First-principles data

strontium hydride fluoride (F$\bar{4}$3m), +1.5% biaxial strain in the (001) plane / PET-OMAD-S+D3(BJ) (machine-learned potential) / total energy per atom referenced to zero strain 2.133 meV/atom / average in-plane stress (tensile positive) 1.437 GPa
SnIn$_{2}$Au$_{3}$ (C2/m) / PBEsol (remark: doubtful) / lattice parameter c 6.154 Å
Pt3Zn3Sn2 (Pmm2) / PBEsol / volume per atom 16.9 Å3/atom
Li4CuAsF3 (P6/mmm), at 1.5 GPa / MACE-MPA-0 (machine-learned potential) / volume per atom 13.5 Å3/atom
Mn2Ir4HgGe (R-3m), -1.5% biaxial strain in the (0001) plane / r2SCAN / computed band gap 0.00 eV
beta-WB (Cmcm) / optB86b-vdW / DOS within ~0.2 eV of E$_{F}$ 0.396 states/eV per atom / mean Fermi velocity ⟨v$_{F}$⟩ 6.657 10⁵ m/s
ordered Si$_{0.75}$Ge$_{0.25}$O$_{2}$ (Pmmm), +0.5% uniaxial strain along [100] / rigid-ion Morse (force field) / total energy per atom referenced to zero strain 0.271 meV/atom / uniaxial stress (tension positive) 2.024 GPa
β-gallium nitride / PBE / volume per atom 11.8 Å3/atom; vs observed: GaN (P63mc): volume = 11.52 Å³/atom (diffraction)
Al$_{2}$GaInN$_{4}$ (P3m1) / PBE / harmonic average of the effective mass of holes over crystal directions 0.646 m0
Zr$_{2}$Hf$_{3}$O$_{4}$N (R3m) / PBEsol (remark: doubtful) / lattice parameter c 40.27 Å
ZrTiSi4 (C2/m) / PBEsol / shortest Si–neighbor distance in the first coordination shell 2.351 Å / longest center-to-vertex distance in the Si coordination polyhedron 2.874 Å
low quartz (silica), -4.5% biaxial strain in the (0001) plane / PBE / volume per atom 11.6 Å3/atom; vs observed: unstrained SiO2 (P3121): volume = 12.58 Å³/atom (diffraction)